formula & space group & case & theory & remark & theoretical minimum direct band gap [eV] & expt. \\
\hline
monoclinic YGa2BN4 & Pm & - & RPBE & - & 2.046 & - \\
beta-Si3N4 & P63/m & at 10 GPa & WC & - & 4.551 & Si3N4 (Fd-3m) at ambient pressure: band gap 4.85 eV (powder, soft X-ray emission and absorption) \\
AlSr$_{3}$As$_{3}$ & Cmce, No. 64 & -4.5% axial strain in the [100] direction & LAK & - & 1.463 & - \\
AlSc$_{6}$N$_{7}$ & R-3m, No. 166 & - & PBE & doubtful: the gap is so narrow that the bands may be crossed or inverted & 1.139 & - \\
ZrPtS4 & P2/m & -3% biaxial strain in the (100) plane, other dimensions held & GW (G₀W₀@PBE) & - & 1.071 & - \\
AgLiF$_{4}$ & P2$_{1}$/c, No. 14 & - & PBE0@PBE & - & 4.525 & - \\
Ga$_{5}$InP$_{3}$As$_{3}$ & P3m1, No. 156 & pressure: 1.5 GPa & PBEsol & - & 0.518 & - \\
zincblende Si$_{0.5}$Ge$_{0.5}$ & - & - & GW (G₀W₀@PBE) & - & 2.537 & - \\